tetragonal Mn3Ge [I4/mmm] by r2SCAN meta-GGA => ρ_calc 7.68 g/cm3, decomposition energy (negative if stable) -3 meV atom⁻¹, crystal binding energy relative to isolated atoms 3.55 eV atom⁻¹, DOS at the Fermi level 0.48 per eV per atom
LaAu3Si2 [C2/m] by r2SCAN+rVV10 => E_f -0.56 eV atom⁻¹
Pt5Al3 [Pbam] by r2SCAN meta-GGA => shear modulus 71 GPa, modulus of elasticity 193 GPa
K3TeF7 [Cm] by r2SCAN+rVV10 => net spin moment 0.00 μB per atom
BaCuSe2 [P21/c] by HSEsol => atomic volume 24.3 Å³/atom
Ca3Au2Bi2 [Cmmm] by r2SCAN meta-GGA => E_f -0.86 eV atom⁻¹
CsCl-type cobalt aluminide by r2SCAN meta-GGA => maximum atomic magnetic moment μ_max 0.59 μB, magnetisation μ_0M 0.00 T, absolute spin polarisation at the Fermi level 0.00 %, energetic preference for ferromagnetism over the lowest-lying alternative ordering -21 meV per magnetic atom
ordered Cd0.5Zn0.5SiAs2 [I-4], Ge dopant on an As site by r2SCAN, against HSE06's band edges => depth of the donor charge transition level from the CBM 1.65 eV, acceptor CTL w.r.t. VBM 0.53 eV, depth ΔE of the deepest defect level from the closer of E_c and E_v 0.53 eV
Li5TaO5 [C2/m], Ge dopant on a Ta site by the study of a defect (r2SCAN, along one configuration coordinate) => defect emission linewidth (FWHM) at T = 300 K 0.82 eV, total Huang-Rhys (HR) factor of the defect centre 22.6
La3Pt2Cu [Pnma] by r2SCAN+rVV10 => ρ_calc 9.56 g/cm3, decomposition energy (negative if stable) 31 meV atom⁻¹, crystal binding energy relative to isolated atoms 5.70 eV atom⁻¹, DOS at the Fermi level 0.92 per eV per atom
orthorhombic magnesium silicon nitride [Pna2_1] by HSE06 hybrid DFT => calculated minimum direct band gap 6.05 eV; vs expt.: MgSiN2 (Pna21): smallest direct gap 6.35 eV (film, optical transmittance)
Ba8Sr23MnO32 [Pmmm] by PBE0 (remark: the magnetic order is undecided) => maximum atomic magnetic moment μ_max 4.14 μB, magnetisation μ_0M 0.05 T